Simulation summary

formula & space group & case & experimental value & functional & remark & result \\
\hline
Cr$_2$B$_3$ & No. 63 & - & a = 3.026, b = 18.115, c = 2.954 Å (diffraction, on the paper's own axes), density 5.6 g/cm³ (theoretical density) & r2SCAN & - & cell parameter a 2.913 Å; b 18.11 Å; unit-cell parameter c 2.936 Å; D$_{calc}$ 5.850 g/cm^3; average nearest-neighbor distance ⟨d$_{NN}$⟩ 1.906 Å; shortest B–neighbor distance in the first coordination shell 1.700 Å \\
Sn$_3$Br$_4$I$_2$ & No. 164 & +1% biaxial strain in the (0001) plane & - & rev-vdW-DF2 & doubtful & hole eff. mass (directional harmonic avg.) 1.319 mₑ \\
C6HF5O & Cc & -2% uniaxial strain along [100] & - & PBEsol0 & - & computed minimum direct band gap 5.017 eV \\
PtHfO$_4$ & No. 65 & - & - & MS-B86bl & - & atomic volume 11.9 A^3/atom \\
SC16 GaAs & Pa-3 & - & GaAs (zincblende, F-43m): band gap 1.42 eV (300 K, spectroscopic ellipsometry) & PBE0 & - & computed band gap 0.70 eV \\
Zn$_3$Sb$_2$ & No. 12 & +1.2% biaxial strain in the (010) plane & - & PET-MAD-S 1.6 (machine-learned potential) & - & atomic volume 25.7 A^3/atom \\
RhPtAl2 & P4/mmm & - & - & vdW-DF & - & density of states within about 0.2 eV of the Fermi energy 0.326 states/eV per atom; mean Fermi velocity ⟨v$_F$⟩ 7.106 10⁵ m/s \\
GaInRu$_4$Fe$_2$ & No. 123 & - & - & SevenNet-l3i5 (machine-learned potential) & - & enthalpy of formation 0.00 eV/atom \\
NiCo$_5$Ir & No. 65 & +3% biaxial strain in the (100) plane, other dimensions held & - & MACE-MPA-0 (machine-learned potential) & - & energy difference ΔE with respect to the unstrained lattice 28.04 meV/atom; mean in-plane stress (negative in compression) 11.84 GPa \\
Cd2NiC10N4O8H14Cl4 & P-1 & - & - & DSH & doubtful: the run may have ended in a false, metastable or unconverged electronic or spin state & computed band gap 6.18 eV \\
AlNi$_2$V & No. 123 & -1% biaxial strain in the (001) plane & unstrained AlNi2V (Heusler, Fm-3m): band gap 0 eV (a metal, no gap) & HISS & - & computed band gap 0.00 eV \\
HfSn4S4Se6 & P3m1 & +2% biaxial strain in the (0001) plane & - & r²SCAN+D3(BJ) & - & lowest photon energy hν with α ≥ 10 μm⁻¹ 2.049 eV; reflectance R at λ = 589 nm 32.55 %; real part of the complex refractive index at 589 nm 3.568; absorption index k at 589 nm 0.541; real part of the complex refractive index at 193 nm 2.101; absorption index k at 193 nm 2.560 \\
Au$_7$Cr$_3$ & No. 12 & - & - & r2SCAN & not the ground state & D$_{calc}$ 14.96 g/cm^3; average nearest-neighbor distance ⟨d$_{NN}$⟩ 2.823 Å; cell parameter a 14.76 Å; b 4.181 Å; unit-cell parameter c 5.702 Å; conventional-cell β 104.4 ° \\
PtPd$_7$Zr$_4$Mg$_4$ & No. 8 & - & - & HSE06 & - & density of states within about 0.4 eV of the Fermi energy 0.504 states/eV per atom \\
orthorhombic SiS2 & Ibam & - & - & r²SCAN+D3(BJ) & - & median of the optical transition energies 7.808 eV \\
GaBr$_2$ & No. 12 & at 3 GPa & - & G0W0+BSE & - & median of the optical transition energies 7.461 eV \\